Within PBE, CoRh2O4 (Fd-3m) (-0.75% biaxial strain in the (001) plane) is found to have a volume of 11.1 Å³ per atom. hexagonal ReWTe4 (P-6m2) (at 4 GPa) was studied in rev-vdW-DF2, where its net magnetic moment equals 0.05 μB per atom. Within PET-OMat-S (machine-learned potential), trigonal In2PAs (P3m1) (P3m1-ordered, unlike-pair fraction 38%) is found to have a volume of 28.0 Å³ per atom. An atomically thin sheet of InTeI (uniaxial strain εxx = +0.75%, x ∥ shortest lattice vector) was studied in PBE, where its ionization potential equals 6.19 eV. La2Sb (I4/mmm) was studied in PBEsol, where its volume equals 31.4 Å³ per atom. Experiment gives it a volume of 32.32 Å³/atom (diffraction). tetragonal Li3AsO4 (I4/mmm) was studied in SevenNet-0 (machine-learned potential) (remark: without LO-TO splitting), where its highest zone-center phonon frequency equals 720 cm⁻¹. In experiments on Li3AsO4 (Pnma), the highest zone-centre phonon is 888 cm⁻¹ (powder, infrared absorption). Within PBEsol, alpha-InCuSe2 ([100]–[001] shear strain: +2.25%) (remark: doubtful) is found to have a shear stress of 0.716 GPa. Within PBEsol, monoclinic Al2Ni (P21/m) ([100]–[010] shear strain: +3.38%) is found to have a calculated band gap of 0.00 eV. Within PET-OMat-S (machine-learned potential), cubic GeSn7 (P-43m) ([110] axis strained uniaxially by +0.8%) is found to have a volume of 35.2 Å³ per atom. Within SevenNet-0 (machine-learned potential), rhombohedral AsIn3O6 (R3) is found to have an elastic constant C44 of 27.96 GPa, a Poisson's ratio (Hill average) of 0.386, a longitudinal speed of sound in a polycrystal of 4.502 km/s, a transverse speed of sound in a polycrystal of 1.937 km/s and an elastic Debye temperature of 274.9 K. Within PBE0@PBE, LiGaS2 (Fdd2) is found to have a calculated band gap of 4.80 eV. Experimentally, LiGaS2 (Pna21) has a band gap of 4.15 eV. AuCu3-type In3Sc (Pm-3m) (in the YIn3 lattice) was studied in rSCAN, where its density of states within about 0.2 eV of the Fermi level equals 0.500 states/eV per atom.